SbTeI [P3m1] by DFT-LDA => calculated electronic band gap 0.80 eV; vs observed: SbTeI (phase not stated): optical gap 1.28 eV (in the basal plane, light polarised E perpendicular to c)
ordered Rb0.5Na0.5MgAs [#99] by MN15 => calculated electronic band gap 2.58 eV
Rb3NbSeTe3 [R3m], -1.2% biaxial strain in the (0001) plane by HSE => calculated electronic band gap 1.89 eV
MgCd5S2Te4 [#156], at a pressure of 6 GPa by revM06 => calculated electronic band gap 2.52 eV
Zr2MoTiSi4 [#6] by HISS+SOC => calculated electronic band gap 0.00 eV
LuZr4 [#87], constrained to the ScZr4 lattice by rev-vdW-DF2 => calculated electronic band gap 0.00 eV
Hg2AsI2 [#2], at a pressure of 8 GPa by rVV10 => calculated electronic band gap 0.61 eV
Ga2Al4P3N3 [#156] by HSE => calculated electronic band gap 0.32 eV
3R-WS2, sheared by +3% between the [1-100] and [11-20] axes by GFN1-xTB (tight binding) => calculated electronic band gap 1.82 eV; vs observed: unstrained WS2 (3R, R3m): optical gap 2.07 eV
In4PBi3 [P-43m] by HISS => calculated electronic band gap 0.00 eV
BiCuOS [P4/nmm] by GGA-PBEsol => calculated electronic band gap 0.52 eV; vs observed: band gap 1.07 eV (powder, infrared diffuse reflectance)
ordered Mg0.5Cd0.25Zn0.25O [#99] by HSE => calculated electronic band gap 2.12 eV